r2SCAN gives scheelite-type KReO4 an atomic volume of 17 Å3/atom. In experiments on it, the volume is 16.92 Å³/atom (diffraction).
r2SCAN gives BaZn (space group Pm-3m, #221) an atomic volume of 34 Å3/atom.